Simulation summary

Formula	Space group	Case	measured	Method	Remark	Highest optical phonon frequency at Γ [cm-1]
CdHgS2	P-4m2	on the lattice of CdHgSe2	-	PBE	without LO-TO splitting	224
GaSb	P4/mmm	on the lattice of AlSb	unstrained GaSb (zinc blende, F-43m): highest zone-centre phonon = 225.6 cm⁻¹ (Raman scattering)	CHGNet 0.3.0 (machine-learned potential)	without LO-TO splitting	52
Zn2PF	P-6m2	-	-	SevenNet-l3i5 (machine-learned potential)	without LO-TO splitting	329
HgCuAgI₄	P222, no. 16	-	-	GFN1-xTB (tight binding)	without LO-TO splitting	177